Calculated properties

compound & symmetry & case & method & remark & result & observed \\
\hline
TaW$_5$ & Cmmm, #65 & - & DFT-r2SCAN & - & electron-phonon coupling parameter 0.201; conduction-electron mean free path at 300 K 23.24 nm & - \\
Cu$_4$InSr & F$\bar{4}$3m, #216 & - & DFT-r2SCAN & - & electron-phonon coupling parameter 0.350; conduction-electron mean free path at 300 K 7.895 nm & - \\
Ir$_3$Ru & Pm$\bar{3}$m, #221 & - & DFT-PBEsol & - & electron-phonon coupling parameter 0.428; conduction-electron mean free path at 300 K 8.110 nm & - \\
Ag7Cu & Fm-3m & on the lattice of Pt7Cu & DFT-r2SCAN & - & electron-phonon coupling parameter 0.114; conduction-electron mean free path at 300 K 55.54 nm & - \\
YAg2Al & Fm-3m & - & DFT-PBEsol & - & electron-phonon coupling parameter 0.604; conduction-electron mean free path at 300 K 5.817 nm & - \\
Heusler Ga$_2$IrLi & - & - & DFT-PBEsol & - & electron-phonon coupling parameter 0.813; conduction-electron mean free path at 300 K 5.231 nm & electron–phonon coupling constant = 0.57 (polycrystal, by McMillan's formula, inverted McMillan formula from Tc and the Debye temperature) \\
Al$_2$CY$_6$ & Fm$\bar{3}$m, #225 & at the lattice parameters of Y$_6$Al$_2$O & DFT-PBEsol & - & electron-phonon coupling parameter 0.467; conduction-electron mean free path at 300 K 4.259 nm & - \\
Au4CuSn & Cmmm & - & DFT-r2SCAN & - & electron-phonon coupling parameter 0.613; conduction-electron mean free path at 300 K 7.931 nm & - \\
WZn & P2$_1$/m, #11 & - & DFT-PBEsol & - & electron-phonon coupling parameter 0.250; conduction-electron mean free path at 300 K 11.41 nm & - \\
AlMoV$_2$ & Ama2, #40 & - & DFT-PBEsol & doubtful & electron-phonon coupling parameter 1.286; conduction-electron mean free path at 300 K 0.886 nm & - \\
TaIr & Cmcm & - & DFT-r2SCAN & - & electron-phonon coupling parameter 0.616; conduction-electron mean free path at 300 K 6.901 nm & - \\
Mo$_3$TaW$_2$ & P2/m, #10 & at the lattice parameters of Ti$_2$TaMo$_3$ & DFT-PBEsol & - & electron-phonon coupling parameter 0.265; conduction-electron mean free path at 300 K 18.50 nm & - \\
AlSiTi & Cmcm, #63 & at the lattice parameters of TiGaSi & DFT-r2SCAN & - & electron-phonon coupling parameter 0.430; conduction-electron mean free path at 300 K 6.745 nm & - \\
GePdSiZr & Pmn2$_1$, #31 & at the lattice parameters of ZrNiGeSi & DFT-PBEsol & - & electron-phonon coupling parameter 0.338; conduction-electron mean free path at 300 K 5.956 nm & - \\
TiTaWCu & F-43m & - & DFT-r2SCAN & - & electron-phonon coupling parameter 0.524; conduction-electron mean free path at 300 K 3.611 nm & - \\
MoTaW$_2$ & Fm$\bar{3}$m, #225 & - & DFT-r2SCAN & doubtful: two programs disagree under PBEsol & electron-phonon coupling parameter 0.238 & - \\